[r2SCAN meta-GGA] Y2NiN (space group Cmcm): atomic volume = 17.2 Å³ per atom
[DFT-LDA] V7Ru8Ga7 (space group Cmmm): atomic volume = 13.1 Å³ per atom
[r2SCAN meta-GGA] BaZr2Ir4Al2 (space group P4/nmm, no. 129): atomic volume = 19.5 Å³ per atom
[r2SCAN meta-GGA] ScHf8Sn3B12 (space group P-3m1, no. 164): atomic volume = 13.1 Å³ per atom
[r²SCANh] Ga6Al7SbAs14 (space group R3), no spin: atomic volume = 23.4 Å³ per atom
[r2SCAN meta-GGA] zircon-type scandium vanadate: atomic volume = 11.7 Å³ per atom; vs expt.: volume = 11.72 Å³/atom (diffraction)
[HSE06 hybrid DFT] CaSc7V7O28(SO4) (space group I222, no. 23): atomic volume = 11.8 Å³ per atom
[r2SCAN meta-GGA] Lu2Ni2O7 (space group Fd-3m, no. 227): atomic volume = 10.3 Å³ per atom
[r2SCAN meta-GGA] CoHf2N4 (space group Fd-3m, no. 227): atomic volume = 12.2 Å³ per atom
[r2SCAN meta-GGA] KTi4GeO2Te2 (space group P4mm, no. 99): atomic volume = 20.2 Å³ per atom
[r2SCAN meta-GGA] CsNi8Si8 (space group P4/m, no. 83): atomic volume = 15.8 Å³ per atom
[r2SCAN meta-GGA] ordered Ba0.5Sr1.5GaNbO6 (space group Ibam, no. 72): atomic volume = 12.5 Å³ per atom